{"formula": "Ge2ZrSnO6", "sg": "P4/mmm", "xc": "r2SCAN meta-GGA", "photon energy at which the absorption coefficient reaches 10 μm⁻¹ [eV]": 2.949, "reflectance at 589 nm [%]": 25.24, "refractive index at a wavelength of 589 nm": 3.019, "589 nm extinction coefficient": 0.008, "refractive index at a wavelength of 193 nm": 1.420, "193 nm extinction coefficient": 1.169}
{"formula": "Sr2SH2", "sg": "P-3m1", "xc": "WC", "photon energy at which the absorption coefficient reaches 10 μm⁻¹ [eV]": 3.131, "reflectance at 589 nm [%]": 15.37, "refractive index at a wavelength of 589 nm": 2.289, "589 nm extinction coefficient": 0.000, "refractive index at a wavelength of 193 nm": 2.013, "193 nm extinction coefficient": 1.509}
{"formula": "thortveitite-type magnesium diarsenate", "xc": "DFT (PBEsol)", "photon energy at which the absorption coefficient reaches 10 μm⁻¹ [eV]": 4.490, "reflectance at 589 nm [%]": 9.777, "refractive index at a wavelength of 589 nm": 1.910, "589 nm extinction coefficient": 0.000, "refractive index at a wavelength of 193 nm": 1.936, "193 nm extinction coefficient": 0.431}
{"formula": "Si3GeC6", "sg": "Cm", "xc": "mTASK", "photon energy at which the absorption coefficient reaches 10 μm⁻¹ [eV]": 4.201, "reflectance at 589 nm [%]": 21.18, "refractive index at a wavelength of 589 nm": 2.705, "589 nm extinction coefficient": 0.029, "refractive index at a wavelength of 193 nm": 3.420, "193 nm extinction coefficient": 0.953}
{"formula": "CdNb2O6", "sg": "C2/m", "case": "-3.6% biaxial strain in the (001) plane", "xc": "r2SCAN meta-GGA", "photon energy at which the absorption coefficient reaches 10 μm⁻¹ [eV]": 4.598, "reflectance at 589 nm [%]": 14.65, "refractive index at a wavelength of 589 nm": 2.240, "589 nm extinction coefficient": 0.000, "refractive index at a wavelength of 193 nm": 2.192, "193 nm extinction coefficient": 1.431}
{"formula": "LuInCu2Te4", "sg": "P2/m", "xc": "HSE06 hybrid DFT", "photon energy at which the absorption coefficient reaches 10 μm⁻¹ [eV]": 1.802, "reflectance at 589 nm [%]": 35.83, "refractive index at a wavelength of 589 nm": 3.861, "589 nm extinction coefficient": 0.663, "refractive index at a wavelength of 193 nm": 1.701, "193 nm extinction coefficient": 2.235}
{"formula": "Rb2KCu3Sb2", "sg": "R-3m", "xc": "HSE06 hybrid DFT", "photon energy at which the absorption coefficient reaches 10 μm⁻¹ [eV]": 2.596, "reflectance at 589 nm [%]": 25.57, "refractive index at a wavelength of 589 nm": 3.046, "589 nm extinction coefficient": 0.030, "refractive index at a wavelength of 193 nm": 1.136, "193 nm extinction coefficient": 1.359}
{"formula": "aluminium tetraoxycarbide", "sg": "Cmc2_1", "case": "+1% strain applied along the [100] axis", "observed": "unstrained Al4CO4 (orthorhombic): refractive index = 2.01 (at 589 nm, greatest principal value)", "xc": "SCAN", "photon energy at which the absorption coefficient reaches 10 μm⁻¹ [eV]": 5.623, "reflectance at 589 nm [%]": 8.427, "refractive index at a wavelength of 589 nm": 1.818, "589 nm extinction coefficient": 0.000, "refractive index at a wavelength of 193 nm": 2.268, "193 nm extinction coefficient": 0.407}
{"formula": "Ga2AlB2N5", "sg": "Imm2", "case": "+1.8% shear strain between [010] and [001]", "xc": "HSE06 hybrid DFT", "photon energy at which the absorption coefficient reaches 10 μm⁻¹ [eV]": 5.557, "reflectance at 589 nm [%]": 13.83, "refractive index at a wavelength of 589 nm": 2.184, "589 nm extinction coefficient": 0.000, "refractive index at a wavelength of 193 nm": 2.701, "193 nm extinction coefficient": 0.362}
{"formula": "lanthanum(III) fluoride", "sg": "P6_3/mmc", "observed": "LaF3 (P-3c1): refractive index = 1.601 (single crystal, at 632.8 nm, 300 K)", "xc": "DFT (PBEsol)", "photon energy at which the absorption coefficient reaches 10 μm⁻¹ [eV]": 6.669, "reflectance at 589 nm [%]": 7.515, "refractive index at a wavelength of 589 nm": 1.755, "589 nm extinction coefficient": 0.000, "refractive index at a wavelength of 193 nm": 2.177, "193 nm extinction coefficient": 0.013}
{"formula": "SO2", "sg": "Aea2", "case": "+1.6% uniaxial strain along [100]", "observed": "SO2 (Aea2): refractive index = 1.48 (film, at 670 nm, 85 K, two-angle laser interferometry)", "xc": "B1WC", "photon energy at which the absorption coefficient reaches 10 μm⁻¹ [eV]": 5.209, "reflectance at 589 nm [%]": 6.186, "refractive index at a wavelength of 589 nm": 1.662, "589 nm extinction coefficient": 0.000, "refractive index at a wavelength of 193 nm": 2.223, "193 nm extinction coefficient": 0.521}
{"formula": "RbNiO6I", "sg": "P312", "xc": "HSE06 hybrid DFT", "photon energy at which the absorption coefficient reaches 10 μm⁻¹ [eV]": 3.286, "refractive index at a wavelength of 589 nm": 2.114, "193 nm extinction coefficient": 1.040}